As measured, Mg2Cu (Fddd) has a volume of 18.22 Å³/atom (diffraction).
Task: estimate the r2SCAN result for Mg2Cu (Fddd).
Answer: average volume per atom 17.7 Å3/atom

Task: estimate the PBEsol result for Ti3ZnO (P4/mbm).
Answer: average volume per atom 13.2 Å3/atom

Q: What does r2SCAN+rVV10 give for Laves phase KBi2?
A: The average volume per atom is 35.3 Å3/atom.

Q: What does r2SCAN give for Ca5YO6 (C2/m)?
A: The average volume per atom is 13.7 Å3/atom.

Q: What does rev-vdW-DF2 give for PrNdTe (I4/mmm)?
A: The average volume per atom is 30.0 Å3/atom.

Q: What does r2SCAN give for La2Pd4GaGe3 (P-4m2)?
A: The average volume per atom is 19.5 Å3/atom.

Task: estimate the r2SCAN result for Dy2Y2Ir3 (I213).
Answer: average volume per atom 22.3 Å3/atom

Task: estimate the r2SCAN result for LaNi3Ge2 (P63/mmc).
Answer: average volume per atom 16.2 Å3/atom

Q: What does r2SCAN+rVV10 give for Mn3Fe (Pmmm)?
A: The average volume per atom is 13.0 Å3/atom.

Q: What does r2SCAN give for Ag2GeTeS2 (Imm2)?
A: The average volume per atom is 25.3 Å3/atom.

Task: estimate the r2SCAN+U result for Cu5Zn6V6O26 (P-1).
Answer: average volume per atom 11.6 Å3/atom

Q: What does r2SCAN give for TiWB (Cmcm)?
A: The average volume per atom is 12.3 Å3/atom.

Task: estimate the HSE06 result for LiRhSnO4 (Imma).
Answer: average volume per atom 11.6 Å3/atom

In the lab, ZnSe (P63mc) shows a volume of 22.39 Å³/atom (diffraction).
Task: estimate the r2SCAN result for wurtzite zinc monoselenide (P63mc).
Answer: average volume per atom 22.8 Å3/atom

Q: What does r2SCAN+rVV10 give for KSnO2 (P-1)?
A: The average volume per atom is 17.0 Å3/atom.

Task: estimate the r2SCAN result for NiZnAl4 (I4/mcm).
Answer: average volume per atom 15.0 Å3/atom